According to DFT (LDA), a two-dimensional crystal of CdI2-type Br2Fe (5-layer) has a theoretical VBM–CBM gap of 0.00 eV.

When bulk Cu (Fm-3m) is measured, the band gap is 0 eV (a metal, no gap). According to WC, the (110) surface of Cu (Fm-3m) (3.8 Å film) has a theoretical VBM–CBM gap of 0.00 eV.

When S (Fddd) is measured, the band gap is 2.6 eV (300 K). According to HSE06@PBE, S (P3_121) has a theoretical VBM–CBM gap of 2.74 eV.

At the HSE06@PBE level, a two-dimensional crystal of HLiO (P4/nmm) (5-layer) shows a theoretical VBM–CBM gap of 5.50 eV.

According to PBE0@PBE, the (010) surface of HfO4Sr2 (Pbam) (15.5 Å slab) has a theoretical VBM–CBM gap of 5.02 eV.

Experimentally, TiO2 (TiO2 (B), C2/m) has a band gap of 3.0 eV (n-type). According to HSE03, the (001) surface of O2Ti(B) (12.7 Å slab) has a theoretical VBM–CBM gap of 3.76 eV.

In experiments on bulk GeO2 (hexagonal, quartz type, P3121), the band gap is 6.6 eV. At the DFT-HSE06 level, the (0001) surface of α-quartz GeO2 (7.6 Å slab) shows a theoretical VBM–CBM gap of 4.43 eV.

At the HSE06@PBE level, a (110)-cut slab of SeZn (with a thickness of about 12 Å) shows a theoretical VBM–CBM gap of 2.74 eV.

Experiment gives bulk Li2O (Fm-3m) a band gap of 8.0 eV (single crystal). According to HSE06@PBE, the (111) surface of antifluorite Li2O (16.0 Å slab) has a theoretical VBM–CBM gap of 4.32 eV.

In the lab, CdI2 (P63mc) shows a band gap of 3.2 eV (an indirect gap, at an unstated temperature, by optical absorption, on a single crystal). At the r2SCAN+D3(BJ) level, a two-dimensional crystal of 4H-CdI2 (P6_3mc) (2-layer) shows a theoretical VBM–CBM gap of 2.81 eV.

According to PBE0@PBE, K4Sn5Si7P12 (Pm) has a theoretical VBM–CBM gap of 2.46 eV.

According to vdW-DF-cx, the (110) surface of Li4SrN2 (I41/amd) (6.7 Å film) has a theoretical VBM–CBM gap of 0.00 eV.

When HfO3Sr (cubic perovskite, Pm-3m) is measured, the band gap is 6.1 eV. At the HSE06@PBE level, HfO3Sr (Imma) shows a theoretical VBM–CBM gap of 5.77 eV.

At the HSEsol level, O3-type CoNaO2 shows a theoretical VBM–CBM gap of 3.89 eV.

As measured, Hf0.5Ti0.5O2 (orthorhombic, Pbcn) has an optical gap of 3.42 eV (film, annealed, indirect allowed transition, XPS Hf:Ti 0.38:0.62, optical absorption). According to DFT-HSE06, ordered Hf0.5Ti0.5O2 (Pc) has a theoretical VBM–CBM gap of 4.49 eV.

According to GLLB-SC, BeS2Zn (R3m) has a theoretical VBM–CBM gap of 4.66 eV.

At the HSE06@PBE level, the (11-20) surface of ordered AlP0.5Sb0.5 (P3m1) (8.2 Å slab) shows a theoretical VBM–CBM gap of 1.83 eV.

According to HSE06@PBE, the (11-20) surface of ordered ZnS0.5Se0.5 (R3m) (7.8 Å slab) has a theoretical VBM–CBM gap of 3.27 eV.

At the DFT-r2SCAN level, the (100) surface of O4RuW (P-42_1m) (4.8 Å slab) shows a theoretical VBM–CBM gap of 0.39 eV.

According to DFT-PBEsol, ordered Li2GeSe2.5S0.5 (P1) has a theoretical VBM–CBM gap of 1.55 eV.

As measured, O2Pt (P-3m1) has a band gap of 1.8 eV (nanostructure, quoted from Jin et al.). At the r2SCAN+D3(BJ) level, a two-dimensional crystal of α-O2Pt (P-3m1) (4-layer) shows a theoretical VBM–CBM gap of 1.68 eV.

According to HSE06@PBE, Ga5InSeTe5 (Cm) has a theoretical VBM–CBM gap of 1.00 eV.

At the PBE+D3(BJ) level, a two-dimensional crystal of BiSbTe3 (P2_1/m) (2-layer) shows a theoretical VBM–CBM gap of 0.46 eV.

Measurements on bulk AlAs (F-43m) find a band gap of 2.16 eV. At the DFT (LDA) level, the (10-10) surface of wurtzite AlAs (P6_3mc) (17.4 Å slab) shows a theoretical VBM–CBM gap of 1.53 eV.